Computed values

Formula, Symmetry, System, Theory, Remark, Result, measured
trigonal Zr2HfGeC4, "P3m1, #156", on the lattice of HfZr2SiC4, LAK, -, computed Eg (direct) 1.487 eV, -
ZrS2, P63mc, -, HISS, -, computed Eg (direct) 3.012 eV, -
orthorhombic Zn2Mg3Se2Te3, "Imm2, #44", -, GGA-PBEsol, -, computed Eg (direct) 1.600 eV, -
trigonal Pb3SSeTe, "P3m1, #156", -, SOGGA11-X, -, computed Eg (direct) 2.174 eV, -
monoclinic NbLa2KO6, "C2/m, #12", -, HSEsol, -, computed Eg (direct) 5.250 eV, -
rhombohedral BiAlZn2O6, "R3, #146", "-3% biaxial strain in the (11-20) plane, other dimensions held", GLLB-SC, -, computed Eg (direct) 2.611 eV, -
orthorhombic InAlRaTe4, "I222, #23", +1.2% uniaxial strain along [100], HSE, -, "computed Eg (direct) 2.237 eV; E_strained − E_unstrained 0.815 meV/atom; σ (uniaxial, tension positive) 0.554 GPa", -
trigonal GaAsSiTe, "P3m1, #156", -, PBEsol+D3, doubtful: the gap is so narrow that the bands may be crossed or inverted, computed Eg (direct) 0.129 eV, -
orthorhombic Au2Cs3I, "Immm, #71", -3% uniaxial strain along [001], MN12-SX, -, computed Eg (direct) 2.864 eV, -
monoclinic TiSc4O8, "C2/m, #12", -1.5% biaxial strain in the (010) plane, DD-r2SCANH, -, computed Eg (direct) 5.345 eV, -
cubic ScLiRb2F6, "Fm-3m, #225", -, GGA-PBEsol, -, computed Eg (direct) 6.877 eV, -
rhombohedral SnPbSSe, "R3m, #160", -, HSE, -, computed Eg (direct) 0.415 eV, -
trigonal Al2GaP2As, "P3m1, #156", at 2 GPa, evGW@r2SCAN, -, computed Eg (direct) 3.037 eV, -
hexagonal ordered In0.25Al0.75Se, "P6_3mc, #186", -, rVV10, -, computed Eg (direct) 1.061 eV, -
tetragonal In2ScYN4, "P4mm, #99", +1% biaxial strain in the (001) plane, HISS, -, computed Eg (direct) 2.338 eV; E_strained − E_unstrained 2.405 meV/atom; average in-plane stress (tensile positive) 3.012 GPa, -
cubic NbGaO4, "F-43m, #216", +1.5% uniaxial strain along [110], WC, -, computed Eg (direct) 5.229 eV, -
RbNaCdSnS4, I-4, -, DFT-LDA, -, computed Eg (direct) 1.802 eV, -
MgCd3Te4, Amm2, -, vdW-DF, -, computed Eg (direct) 0.885 eV, -
rhombohedral RhAg2CsF6, "R-3, #148", "+1.6% uniaxial strain along [11-20], other dimensions held", r2SCAN+rVV10+SOC, -, computed Eg (direct) 2.176 eV, -
orthorhombic LaIBr2, "Cmc2_1, #36", "+2% uniaxial strain along [100], other dimensions held", HISS, -, computed Eg (direct) 4.154 eV, -
β-TeO3, -, -1.6% uniaxial strain along [0001], DD-PBE0, -, computed Eg (direct) 3.348 eV, -
monoclinic AgCuLa2Mg2P4, "Cm, #8", -, SCAN+rVV10, -, computed Eg (direct) 0.804 eV, -
KNaF2, R-3m, -, r2SCAN+D4+SOC, -, computed Eg (direct) 4.360 eV, -
monoclinic Sc2Br4ICl, "Cm, #8", -, HSE06+D3, -, computed Eg (direct) 4.008 eV, -
orthorhombic Zn3Se2Te, "Imm2, #44", "+3% biaxial strain in the (001) plane, other dimensions held", HSE, -, computed Eg (direct) 1.869 eV, -
MgZnSe2, R3m, -1.2% biaxial strain in the (0001) plane, GW (G₀W₀@PBE), -, computed Eg (direct) 2.935 eV, -
N2SeS2O2, C2/c, at 1.5 GPa, DD-RSH-CAM, -, computed Eg (direct) 3.020 eV, -
monoclinic AlInTe3, "P2_1/m, #11", +1.2% shear strain between [010] and [001], HSE06+D3, -, computed Eg (direct) 1.297 eV; E_strained − E_unstrained 0.078 meV/atom; σ_shear 0.059 GPa, -
tetragonal ordered Sn0.125Si0.875, "P-4m2, #115", -, HSE, -, computed Eg (direct) 0.909 eV, -
orthorhombic AlSbO4, "Cmcm, #63", -, HSE, -, computed Eg (direct) 3.220 eV, -
GeO2, P21/c, on the lattice of TiO2, mBEEF, -, computed Eg (direct) 2.262 eV, "unstrained GeO2 (rutile, P42/mnm): band gap 4.68 eV (10 K, optical absorption)"
AlGa2PAs2, I-4m2, -, HSE, -, computed Eg (direct) 2.234 eV, -